Computed values

With HSE06 hybrid DFT, we obtain for rhombohedral Mo-Ni compound MoNi$_4$ in R-3m, rhombohedral (remark: doubtful: the cell isn't fully relaxed) an enthalpy of formation of 0.13 eV atom⁻¹.

Calculations on In4GaAsSb4 in Imm2 with PET-OMat-S (machine-learned potential) yield an enthalpy of formation of -0.13 eV atom⁻¹.

Calculations on Ti3In in Pm-3m with DFT-LDA (remark: doubtful: it includes the strain energy of another functional's geometry) yield an enthalpy of formation of -0.17 eV atom⁻¹.

With HSE06 hybrid DFT, we obtain for K2SnNbO6 in Fm-3m (remark: doubtful: it includes the strain energy of another functional's geometry) an enthalpy of formation of -1.88 eV atom⁻¹.

Calculations on orthorhombic Cs$_3$F$_2$H$_4$Na$_3$ in Amm2, orthorhombic with r2SCAN+D3(BJ)-ATM yield an enthalpy of formation of -1.03 eV atom⁻¹.

With MS2, we obtain for cubic magnesium zirconium carbide MgZr$_3$C in Pm-3m, cubic (remark: doubtful: it includes the strain energy of another functional's geometry) an enthalpy of formation of -0.38 eV atom⁻¹.

With RPA@r2SCAN, we obtain for cubic Mo-Ru compound Mo$_2$Ru in Fd-3m, cubic an enthalpy of formation of 0.35 eV atom⁻¹.

Calculations on orthorhombic Ge$_2$MgO$_5$ in Cmcm, orthorhombic with r2SCAN meta-GGA yield an enthalpy of formation of -2.06 eV atom⁻¹.

With r2SCAN meta-GGA, we obtain for tetragonal Al$_5$AsN$_4$ in I-4m2, tetragonal an enthalpy of formation of -1.18 eV atom⁻¹.

Calculations on orthorhombic Li$_3$S$_2$Se$_2$V in Cmm2, orthorhombic with DFT-LDA (remark: doubtful: it includes the strain energy of another functional's geometry) yield an enthalpy of formation of -1.02 eV atom⁻¹.

Calculations on SrMgZn2 in R-3m with BLYP yield an enthalpy of formation of -0.28 eV atom⁻¹.

With DFT (PBEsol), we obtain for orthorhombic Mo-Ru-Ni compound Mo$_2$RuNi in Pmmm, orthorhombic an enthalpy of formation of 0.02 eV atom⁻¹.

With optB88-vdW, we obtain for CsLi5Bi2 in P3m1 (remark: doubtful: it includes the strain energy of another functional's geometry) an enthalpy of formation of -0.55 eV atom⁻¹.

With DFT (PBEsol), we obtain for trigonal lithium barium calcium arsenide Li$_2$BaCaAs$_2$ in P-3m1, trigonal an enthalpy of formation of -1.04 eV atom⁻¹.

With PET-OMat-S (machine-learned potential), we obtain for orthorhombic CMoNTa in Pmm2, orthorhombic an enthalpy of formation of -0.69 eV atom⁻¹.

With r2SCAN+D3(BJ), we obtain for monoclinic AsS$_2$Sb$_3$Se$_4$ in Cm, monoclinic an enthalpy of formation of -0.25 eV atom⁻¹.

Calculations on Sr2CaZn3 in P4/mmm with DFT (PBEsol) yield an enthalpy of formation of -0.16 eV atom⁻¹.

With SCAN+rVV10, we obtain for orthorhombic cadmium mercury telluride Cd$_3$HgTe$_4$ in Amm2, orthorhombic an enthalpy of formation of -0.31 eV atom⁻¹.

With r2SCAN+rVV10, we obtain for rhombohedral barium gold hydride BaAuH$_3$ in R3m, rhombohedral an enthalpy of formation of -0.42 eV atom⁻¹.

Calculations on rhombohedral gallium indium aluminum nitride Ga$_2$In$_2$AlN$_5$ in R-3m, rhombohedral with HSE06 hybrid DFT yield an enthalpy of formation of -0.09 eV atom⁻¹.

In experiments on ScP (Fm-3m), the formation enthalpy is -343 kJ/mol (298 K, Knudsen effusion at 1767-2209 K). Calculations on hexagonal ScP (scandium phosphide) in P6$_3$/mmc, hexagonal with SCAN yield an enthalpy of formation of -1.66 eV atom⁻¹.

With MACE-MPA-0 (machine-learned potential), we obtain for vacancy-ordered double perovskite cesium hexachloroplumbate(IV) an enthalpy of formation of -1.48 eV atom⁻¹.

Calculations on Mg3LaAl8 in P3m1 with HSE06 hybrid DFT (remark: doubtful: it includes the strain energy of another functional's geometry) yield an enthalpy of formation of -0.16 eV atom⁻¹.

With MACE-MPA-0 (machine-learned potential), we obtain for rhombohedral cesium indium sulfide CsInS$_2$ in R-3m, rhombohedral an enthalpy of formation of -0.85 eV atom⁻¹.

With r2SCAN meta-GGA, we obtain for tetragonal EuLaPo$_2$ in P4/mmm, tetragonal an enthalpy of formation of -1.59 eV atom⁻¹.

Calculations on monoclinic Cl$_5$FKPdRb$_2$ in Cm, monoclinic with optB86b-vdW (remark: doubtful: it includes the strain energy of another functional's geometry) yield an enthalpy of formation of -1.68 eV atom⁻¹.

With PET-OMAD-S (machine-learned potential), we obtain for orthorhombic titanium tungsten boride TiW$_3$B$_4$ in Pmm2, orthorhombic an enthalpy of formation of -0.64 eV atom⁻¹.

With DFT (PBEsol), we obtain for tetragonal Ba-Mg-Cu compound BaMgCu in P4/nmm, tetragonal an enthalpy of formation of -0.01 eV atom⁻¹.

Calculations on hexagonal tungsten niobium carbide WNb$_3$C$_4$ in P-6m2, hexagonal with BEEF-vdW yield an enthalpy of formation of -0.17 eV atom⁻¹.

With r2SCAN-L, we obtain for orthorhombic CHf$_3$N$_3$Zr in Pmm2, orthorhombic an enthalpy of formation of -1.72 eV atom⁻¹.

Calculations on rhombohedral Ge$_5$S$_4$Te in R-3m, rhombohedral with DFT (PBEsol) yield an enthalpy of formation of -0.23 eV atom⁻¹.

With HSE06 hybrid DFT, we obtain for Sc2Rh4CuPtB2 in I4/mmm an enthalpy of formation of -0.86 eV atom⁻¹.